crystal; space group; case; observed; functional; average volume per atom [Å3/atom]
GeBi2Sb2Se7; No. 156; -; -; rVV10; 28
spinel Mg2SiO4; -; (001) biaxial strain, ε = -3%; unstrained Mg2SiO4 (Fd-3m): volume 9.36 Å³/atom (diffraction); PET-OMat-S (machine-learned potential); 9
Sr2TiBiO6; P4/mmm; -; -; SevenNet-0 (machine-learned potential); 14
CaHfCo5Ni5; No. 35; -; -; MACE-MPA-0 (machine-learned potential); 13
Ta3Nb2P5; Cm; -; -; MACE-MPA-0 (machine-learned potential); 15
MoReS3Te; No. 156; -; -; PBE+D3(BJ); 19
WHf3O8; No. 10; -; -; r²SCAN; 12
stannite-type Cu2MnSnS4; -; -; -; GGA-PBE; 21
ordered PbS0.5Se0.5; No. 12; (001) biaxial strain, ε = +2%; -; GGA-PBEsol; 28
Ag3Cu3Sn2; No. 25; (100) biaxial strain, ε = -0.75%; -; LDA; 16
In2O3; No. 12; -1% uniaxial strain parallel to [001]; unstrained In2O3 (R-3c): volume 12.61 Å³/atom (diffraction); GGA-PBEsol; 13
AuAgMg2; No. 123; -; -; MACE-MPA-0 (machine-learned potential); 18
ordered Si0.5Ge0.5; No. 156; -; -; GFN1-xTB (tight binding); 23
HfWO5; No. 6; (100) biaxial strain, ε = +1.5%; -; GGA-PBEsol; 14
Fe3Ni3AlSb; No. 38; (001) biaxial strain, ε = +1.5%; -; SevenNet-l3i5 (machine-learned potential); 13
Ga2AsBi; No. 115; at 1.5 GPa; -; PET-OMat-S (machine-learned potential); 23
TiMoN2; P63/mmc; -3% biaxial strain in the (0001) plane; -; r²SCAN; 9
Zn6S4SeTe; No. 156; -; -; Stillinger-Weber (force field); 22
ZnSnO3; No. 12; +3% uniaxial strain parallel to [001]; -; PW91; 13
GaScO3; No. 148; -0.75% uniaxial strain parallel to [11-20]; -; GGA-PBEsol; 11
L12 Pd3Pt; No. 221; -; -; revPBE; 16
Cu2ScGaO4; No. 164; at 3 GPa; -; GGA-PBEsol; 12
Hf2TiC3; P-3m1; -1.5% biaxial strain in the (0001) plane; -; PET-OMAD-S (machine-learned potential); 11
Li2TaNbO6; No. 146; at 7.5 GPa; -; GGA-PBE; 11
NbMo3N4; No. 10; -1.5% uniaxial strain parallel to [001]; -; GGA-PBEsol; 10
LiCdH2; No. 123; at 2.5 GPa; -; r²SCAN; 11
Sn6O; P-31m; -; -; SevenNet-0 (machine-learned potential); 23
Mg2Zn3O5; Cm; -0.5% biaxial strain in the (001) plane; -; rigid-ion Morse (force field); 12
Cd5PbS6; No. 8; -; -; GGA-PBE; 28
GeZnO2; No. 51; -; -; LDA; 14
3R-MoSSe; R3m; -; -; PBE+D3(BJ); 18
C; R-3m; -3% biaxial strain in the (0001) plane; unstrained C (Fd-3m): volume 5.67 Å³/atom (313 K, diffraction); LDA; 8